DFT results

A15 Mo3Pt (space group Pm-3n), -1% biaxial strain in the (111) plane by PET-MAD-S 1.6 (machine-learned potential) → cell volume per atom 15.4 Å^3/atom [measured: unstrained Mo3Pt (Pm-3n): volume 15.50 Å³/atom (diffraction)]
NaIn (space group R-3m, No. 166) by MACE-MPA-0 (machine-learned potential) → cell volume per atom 28.1 Å^3/atom [measured: NaIn (Fd-3m): volume 24.63 Å³/atom (diffraction)]
InB6N7 (space group Fmm2) by PBE+D3(BJ) → cell volume per atom 9.9 Å^3/atom
FeNiB2 (space group Imma) by PBEsol → cell volume per atom 7.8 Å^3/atom
TiNb3CN3 (space group P4/mmm), -2% biaxial strain in the (001) plane by r²SCAN → cell volume per atom 10.3 Å^3/atom
Ga3P2As (space group I-4m2) by SevenNet-l3i5 (machine-learned potential) → cell volume per atom 21.7 Å^3/atom
wurtz-stannite Li2CdSnS4, +1.2% (001) biaxial strain by PBEsol → cell volume per atom 22.7 Å^3/atom [measured: unstrained Li2CdSnS4 (Pmn21): volume 22.48 Å³/atom (296 K, diffraction)]
TbAs (space group I4/mmm) by SevenNet-l3i5 (machine-learned potential) → cell volume per atom 25.1 Å^3/atom [measured: TbAs (Fm-3m): volume 24.73 Å³/atom (diffraction)]
rhombohedral Sb by r²SCAN → cell volume per atom 31.5 Å^3/atom [measured: volume 29.99 Å³/atom (78 K, diffraction)]
Sr2ZrRuO6 (space group I4/m, No. 87) by r²SCAN → cell volume per atom 13.0 Å^3/atom
ordered Ge0.25Si0.75 (space group P21/m, No. 11) by PET-OMat-S (machine-learned potential) → cell volume per atom 21.2 Å^3/atom
B2 TiZn (space group Pm-3m) by RPBE → cell volume per atom 16.1 Å^3/atom
In2AlP2Sb (space group P3m1, No. 156) by r²SCAN → cell volume per atom 26.8 Å^3/atom
GeTiCSn (space group Pmm2, No. 25) by PBE → cell volume per atom 19.6 Å^3/atom
Fe2PtNi9 (space group P4/mmm, No. 123) by PBE → cell volume per atom 11.5 Å^3/atom
Li8GeO6 (space group P63cm, No. 185) by LDA → cell volume per atom 8.8 Å^3/atom [measured: volume 9.37 Å³/atom (diffraction)]
Sc3RhC4 (space group Immm, No. 71) by MACE-MPA-0 (machine-learned potential) → cell volume per atom 11.7 Å^3/atom [measured: Sc3RhC4 (C2/m): volume 11.55 Å³/atom (diffraction)]
PdTe2 (space group P-3m1), at 3 GPa by PBE → cell volume per atom 24.4 Å^3/atom [measured: PdTe2 (P-3m1) at ambient pressure: volume 23.90 Å³/atom (113 K, diffraction)]
Fe2PdPt (space group P3m1, No. 156) by EAM (force field) → cell volume per atom 13.1 Å^3/atom
SrCaSn2O6 (space group Imm2) by r²SCAN → cell volume per atom 13.0 Å^3/atom
PdAg5Sn2 (space group Pmm2, No. 25), +2% (100) biaxial strain by MACE-MPA-0 (machine-learned potential) → cell volume per atom 19.2 Å^3/atom
Co2NiSi6 (space group C2/m, No. 12), C2/m ordering by MACE-MPA-0 (machine-learned potential) → cell volume per atom 13.1 Å^3/atom
Ti3MoSi8 (space group C222, No. 21), +0.5% (001) biaxial strain by PBEsol → cell volume per atom 13.7 Å^3/atom
ordered NiZnSb0.5As0.5 (space group P4mm, No. 99) by SevenNet-l3i5 (machine-learned potential) → cell volume per atom 15.4 Å^3/atom